Simulation summary

- NaNbS2 (P63/mmc): DFT-r2SCAN cell volume per atom 18.0 Å³/atom; vs lab value: volume 17.81 Å³/atom (diffraction)
- ordered Mg0.25Cd0.125Zn0.625O (Cm), (001) biaxial strain, ε = +0.5%: MACE-MPA-0 (machine-learned potential) cell volume per atom 12.9 Å³/atom
- Hf3SiO8 (Immm), -0.75% biaxial strain in the (100) plane: DFT-r2SCAN cell volume per atom 11.1 Å³/atom
- Au2CuInSn (P3m1), -1.5% biaxial strain in the (11-20) plane: DFT-r2SCAN cell volume per atom 19.8 Å³/atom
- CdHg4Te5 (I-4m2), -0.75% biaxial strain in the (100) plane: Stillinger-Weber (force field) cell volume per atom 33.5 Å³/atom
- PdNi3Si4 (Pm), (001) biaxial strain, ε = +1%: DFT (LDA) cell volume per atom 12.4 Å³/atom
- CdZn4Te5 (I-4m2), -0.5% uniaxial strain along [001]: DFT (LDA) cell volume per atom 28.2 Å³/atom
- TiTaNbCo9 (P4mm): MACE-MPA-0 (machine-learned potential) cell volume per atom 12.0 Å³/atom